| compound | symmetry | system | method | remark | calculated energy band gap [eV] | experiment |
|---|---|---|---|---|---|---|
| tetragonal bismuthyl chloride | - | - | RPBE | it relaxed far from the starting structure | 2.75 | band gap = 3.44 eV |
| aragonite (calcium carbonate) | - | - | PBE | - | 4.24 | - |
| cubic BaSnO3 | Pm-3m | on the r2SCAN structure | HSE06 | - | 2.51 | band gap = 2.99 eV (cubic perovskite, single crystal, 297 K, indirect, optical transmission) |
| bismuth tetrathiophosphate | Ibca, No. 73 | - | r²SCAN, corrected for spin-orbit coupling | - | 1.48 | - |
| K3CdB5O10 | P21/c, No. 14 | - | r²SCAN+rVV10 | it relaxed far from the starting structure | 4.48 | - |
| Cs2ZnSn3Se8 | P212121, No. 19 | - | HSE06 | it relaxed far from the starting structure | 2.35 | band gap = 2.12 eV (orthorhombic) |
| γ-cuprous iodide | - | - | PBE | - | 1.10 | band gap = 2.95 eV |
| K2Sn2S5 | C2/c, No. 15 | - | PBE0 | - | 3.11 | band gap = 2.36 eV (monoclinic) |